LDA run on ilmenite-type zinc metastannate(0001) surface (R-3), 18.7 Å thick film finished: calculated band gap = 1.61 eV [experiment: bulk ZnSnO3 (R-3): band gap = 3.7 eV (powder, optical absorption)]
LAK run on YAlGe2O7 (C2), neutral Ge interstitial, 33-atom cell, from the pure elements (remark: doubtful: it includes the strain energy of another functional's geometry) finished: formation energy = 4.75 eV
r2SCAN run on Ag5Ga4(110) surface (I4/mmm), 21.0 Å thick film (remark: doubtful: the cells may differ in a second way, such as a distortion that only some of them made, so their differences needn't come from the stated change) finished: surface energy = 0.48 J/m2
optPBE-vdW run on Y2PdCuAl4(010) surface (Amm2), 10.6 Å thick film finished: density of states within about 0.2 eV of the Fermi level = 0.521 states/eV per atom
HSE06 run on Cu2InAlTe4 (I-42m) finished: lattice constant a = 6.141 Å, lattice constant c = 12.32 Å
r2SCAN run on In2Sn7(0001) surface (P-31m), 8.6 Å thick film finished: work function = 3.75 eV
r2SCAN run on LuPdAl (P-62m), (10-10) surface, 18.6 Å film finished: mean distance to the nearest neighbour = 2.709 Å, distance between the film's outermost nuclei = 17.30 Å, shortest distance between two atoms = 2.580 Å
MACE-MPA-0 (machine-learned potential) run on Fe8Co4Si3Ge (P-43m) finished: volume = 11.3 Å³/atom
r2SCAN run on Ti3Ni3GeSi2 (P-62m) finished: lattice constant a = 6.092 Å, lattice constant c = 3.705 Å, density = 6.253 g/cm³, mean distance to the nearest neighbour = 2.413 Å, shortest distance between two atoms = 2.306 Å
r²SCAN+D3(BJ) run on Hf2ZrNbS8 (P-3m1), P-on-S substitution (P_{S}) (site 1 of 4), 1/24 substitution finished: lattice constant a = 3.581 Å, lattice constant c = 23.20 Å, mean distance from the doped site to its 3 nearest neighbours = 2.561 Å, change in volume per atom = -1.016 %
r2SCAN run on Cr3NbTi2N6 (P3m1), neutral N interstitial (N_{i}), 48 atoms per supercell finished: largest shift of a host atom = 0.269 Å
r2SCAN run on FePtCu (Imm2), neutral Pt vacancy defect (Vac_{Pt}), 27 atoms per supercell finished: mean outward shift of the defect site's first shell of neighbours = -0.053 Å, largest shift of a host atom = 0.072 Å
r2SCAN run on RhSn2 (I4/mcm), Pd-on-Rh substitution (Pd_{Rh}), 1/8 substitution finished: lattice constant a = 6.444 Å, lattice constant c = 5.734 Å, mean distance from the doped site to its 10 nearest neighbours = 2.847 Å, change in volume per atom = 0.734 %
HSE06+D3(BJ) run on HfVS2Se2 (Pm) (remark: doubtful: the cells may be in different spin or electronic states, so their differences needn't come from the stated change) finished: magnetic moment = 0.19 μB/atom
PBEsol run on Hf2ZrNbN4 (P-6m2) finished: bulk modulus = 288 GPa
r2SCAN run on B6AlInSb6As2 (Fmm2) finished: calculated band gap = 0.00 eV